Compound	Symmetry	System	expt.	Method	Remark	Result
Lu3Ir (011)	Pnma, no. 62	-	-	DFT-r2SCAN	-	surface energy 1.3 J m-2
trirutile Li2GeF6	-	-	-	DFT-r2SCAN	-	self-trapped hole (STH) level above Ev 4.31 eV; stabilisation energy of the self-trapped hole relative to the delocalised hole 1.67 eV
antiperovskite Ca3SnO	Pm-3m	(110) surface	-	DFT-PBE	-	surface energy 0.8 J m-2
Na2PbF6	Immm, no. 71	-	-	r2SCAN+rVV10	-	computed lowest direct bandgap 3.06 eV
AcTc2C2	Fddd, no. 70	-	-	DFT-r2SCAN	-	mean atomic volume 15 Å³/atom
GaSb–GaAs alloy (45% GaAs) doped with Zn to 10^20 cm⁻³, grown at 700 °C, anion share 0.5 and a hydrogen partial pressure of 10^−1 bar, with a post-growth anneal at 450 °C	-	-	-	HSE (33% exact exchange) defect energies in mass action	in holes, at the solubility limit	base-10 logarithm of the doping limit per cm³ 20.26
Ba2ZnUO6	Fm-3m, no. 225	-	-	DFT-HSE06	-	computed lowest direct bandgap 3.62 eV
Th3Rh	Cmcm, no. 63	-	-	DFT-r2SCAN	-	density 11.84 g/cm3; ΔE vs. competing phases -3 meV per atom; cohesive energy per atom 6.32 eV atom⁻¹; Fermi-level density of states 0.97 per eV per atom
Au2Al (331)	Fm-3m, no. 225	-	-	r2SCAN+rVV10	-	surface energy 1.1 J m-2
NiScF7	P21	element: F, temperature: 800, vacancies: 0	-	PET-MAD, by classical dynamics	an upper limit	log10 D*(F) at 800 K (value or upper limit, perfect crystal, universal-potential MD) -6.92 cm²/s; universal-MLIP MD log₁₀(σ) for F ion conduction in the defect-free lattice at T = 800 K (value or upper bound) -1.74 S/cm
LiCrGeO4	Pmc2_1, no. 26	-	-	r2SCAN+U	-	mean atomic volume 10 Å³/atom
ZnPdSb2F16	P-1, no. 2	-	-	r2SCAN+rVV10	-	ΔE vs. competing phases 27 meV per atom
SrBiO2I	Cmcm, no. 63	-	-	DFT-r2SCAN	-	E_form -2.0 eV atom⁻¹
LiPt2 (111)	Fd-3m, no. 227	-	-	DFT-PBE	-	surface energy 1.1 J m-2
isolated Ti center in HfO2:Ti for Δμ(O) = −2.8 eV	-	-	-	our DFT code (r2SCAN, Freysoldt)	Fermi level 2 eV below the conduction edge	ΔEf 0.229 eV
AcNiGe	P4/nmm, no. 129	-	-	r2SCAN+rVV10	-	density 8.88 g/cm3; cohesive energy per atom 4.89 eV atom⁻¹; Fermi-level density of states 0.686 per eV per atom
RbLaTiO4	Pnma, no. 62	-	-	DFT-r2SCAN	-	E_form -3.2 eV atom⁻¹
VTc	Pm-3m	(210) surface	-	DFT-PBE	-	surface energy 3.3 J m-2
KErTe2	R-3m, no. 166	-	-	r2SCAN+rVV10	-	E_form -1.6 eV atom⁻¹
MoC on 2.5 nm HfO2 and 0.7 nm SiO2, cap plane with 2 Al	-	-	-	PBEsol rigid separation	-	work of separation (WoS) 5.47 J m-2
Ca3ScGe4	Pmm2, no. 25	-	-	DFT-r2SCAN	-	E_form -0.7 eV atom⁻¹
Ca3AlP3	Pnma	-	-	DFT-r2SCAN	-	E_form -1.3 eV atom⁻¹
NaCl-type SrO	-	-	volume 17.01 Å³/atom (diffraction)	DFT (LDA)	-	mean atomic volume 16 Å³/atom
LaRu2Ge2	I4/mmm, no. 139	-	-	DFT-r2SCAN	-	E_form -0.7 eV atom⁻¹
SnS:Tl ([Tl] = 10^19.2 cm⁻³, growth temperature 450 °C, anion share 0.5)	-	-	-	VASP (PBEsol with hybrid band edges)	-	common logarithm of the number of holes per cubic centimeter 19.20; decimal logarithm of the compensation charge density in cm⁻³ 14.56
LuAlO3 (121)	Pnma, no. 62	-	-	r2SCAN+rVV10	-	surface energy 2.0 J m-2
LaAuO2	R-3m, no. 166	-	-	DFT-HSE06	-	computed lowest direct bandgap 3.80 eV
Co2Ni3Al4 (010)	C2/m, no. 12	-	-	DFT-r2SCAN	-	DFT-r2SCAN adsorption energy of atomic hydrogen -0.58 eV; DFT-r2SCAN CH3 adsorption energy 0.62 eV; atomic hydrogen adsorption energy minus CH3 adsorption energy from the r²SCAN meta-GGA -1.20 eV
brucite-type Cd(OH)2 (0001)	-	-	-	r2SCAN+rVV10	-	ionization potential (IP) 4.5 eV
GaP with 1.2×10¹⁵ cm⁻³ Mg at +0.52% strain	-	-	-	effective-mass theory with HSE06 parameters	-	⟨r²⟩^(1/2) 2.52 nm
BaPd2Si	Pmmn	-	-	DFT-r2SCAN	-	mean atomic volume 23 Å³/atom
AcPt2Si2	P4/nmm, no. 129	-	-	DFT-r2SCAN	-	density 11.64 g/cm3; ΔE vs. competing phases -67 meV per atom; cohesive energy per atom 5.95 eV atom⁻¹; Fermi-level density of states 0.51 per eV per atom